HgAg2GeS2Se2 (No. 5), Hg-site Au, 1 in every 4 substituted by HSE06 → calculated widest gap in the density of states around EF 0.623 eV, calculated energy gap between occupied and unoccupied states 0.000 eV
Sr2RbO6I (No. 148) by DD-r2SCANH → calculated widest gap in the density of states around EF 6.527 eV, calculated energy gap between occupied and unoccupied states 6.527 eV
BiInS, S-site Te in a sheet, 1 in every 12 substituted by PBEsol → calculated widest gap in the density of states around EF 1.149 eV, calculated energy gap between occupied and unoccupied states 1.149 eV
AgBC4N4 (No. 215), B-site Sb, 1 in every 4 substituted by HSE06 → calculated widest gap in the density of states around EF 4.503 eV, calculated energy gap between occupied and unoccupied states 4.503 eV
GaInN2 (No. 38) by r2SCAN+rVV10 → calculated widest gap in the density of states around EF 0.662 eV, calculated energy gap between occupied and unoccupied states 0.662 eV [measured: In0.5Ga0.5N (alloy, wurtzite, P63mc): band gap = 1.75 eV (film, 295 K, optical absorption)]
Cd8S4SeTe3 (No. 1), neutral Cd monovacancy (site 3 of 8), 32-atom supercell by HSE06 (remark: doubtful: the moment doesn't fit the electron count, so bands are partly filled on this k-mesh) → calculated widest gap in the density of states around EF 0.717 eV, calculated energy gap between occupied and unoccupied states 0.000 eV, total magnetization of the cell 0.513 μ_B, largest local spin magnetic moment μ_spin 0.227 μ_B
Ba2ScAsO6 (Fm-3m), Sn substituting for As, 1 in 4 by SCAN+rVV10 → calculated widest gap in the density of states around EF 3.349 eV, calculated energy gap between occupied and unoccupied states 0.000 eV
GeS2 (No. 137) by r2SCAN+SOC → calculated widest gap in the density of states around EF 1.557 eV, calculated energy gap between occupied and unoccupied states 1.557 eV [measured: GeS2 (phase not stated): band gap = 3.4 eV]
ZnMg7O8 (No. 8) by HSE12 → calculated widest gap in the density of states around EF 5.159 eV, calculated energy gap between occupied and unoccupied states 5.159 eV
Ga4SrBaO8 (No. 44) by DD-PBE0 → calculated widest gap in the density of states around EF 6.231 eV, calculated energy gap between occupied and unoccupied states 6.231 eV
Sc6AlN7 (R-3) by DD-r2SCANH → calculated widest gap in the density of states around EF 1.262 eV, calculated energy gap between occupied and unoccupied states 1.262 eV
delafossite AlCuO2 (No. 166), Cu-site Ge, 1 in every 7 substituted by HSE06 → calculated widest gap in the density of states around EF 1.675 eV, calculated energy gap between occupied and unoccupied states 0.000 eV
TiSi7C8 (No. 8) by PBEsol → calculated widest gap in the density of states around EF 1.607 eV, calculated energy gap between occupied and unoccupied states 1.607 eV
PdSO4 (No. 15), O-site H (site 2 of 2), 1 in every 32 substituted by PBEsol → calculated widest gap in the density of states around EF 0.438 eV, calculated energy gap between occupied and unoccupied states 0.369 eV
CaGe2O5 (Pbam), Sn substituting for Ge (6-fold site), 1 in 8 by B3PW91 → calculated widest gap in the density of states around EF 4.943 eV, calculated energy gap between occupied and unoccupied states 4.943 eV
Mg4Zn11FeSe8Te8 (P3m1) by HSE06 (remark: doubtful) → calculated widest gap in the density of states around EF 1.598 eV
Ba4As2ClI (No. 10), neutral Cl antisite on the As site (site 1 of 2), 32-atom supercell by HSE06 → calculated widest gap in the density of states around EF 1.681 eV, calculated energy gap between occupied and unoccupied states 0.000 eV
ZnCs2Po2 (No. 15), Zn-site Al, 1 in every 6 substituted by r2SCAN (remark: doubtful: the moment doesn't fit the electron count, so bands are partly filled on this k-mesh) → calculated widest gap in the density of states around EF 1.748 eV, calculated energy gap between occupied and unoccupied states 0.000 eV
In7P5As2 (I-4m2), Ga substituting for In (site 2 of 4), 1 in 14 by HSE06 → calculated widest gap in the density of states around EF 1.088 eV, calculated energy gap between occupied and unoccupied states 1.088 eV
SnCdGeO5 (No. 15), neutral O monovacancy (site 1 of 3), 32-atom supercell by r2SCAN → calculated widest gap in the density of states around EF 1.877 eV, calculated energy gap between occupied and unoccupied states 1.877 eV
Sr2GeTe4 (No. 40), neutral Ge monovacancy, 28-atom supercell by HSE06 → calculated widest gap in the density of states around EF 0.835 eV, calculated energy gap between occupied and unoccupied states 0.835 eV
α-MoO3, O-site Ge (site 1 of 3), 8.33% Ge substitution by DD-r2SCANH (remark: doubtful) → calculated widest gap in the density of states around EF 1.294 eV, total magnetization of the cell 0.125 μ_B, largest local spin magnetic moment μ_spin 0.111 μ_B [measured: undoped MoO3 (Pnma): band gap = 2.9 eV (crystalline)]
Ge13Si (R3) by HSE06 → calculated widest gap in the density of states around EF 0.833 eV, calculated energy gap between occupied and unoccupied states 0.833 eV
MgScGaS4 (Imma), P substituting for S (next to 1 Ga, 1 Mg and 2 Sc), 1 in 16 by LC-ωPBE → calculated widest gap in the density of states around EF 5.649 eV, calculated energy gap between occupied and unoccupied states 5.649 eV, total magnetization of the cell 1 μ_B, largest local spin magnetic moment μ_spin 0.456 μ_B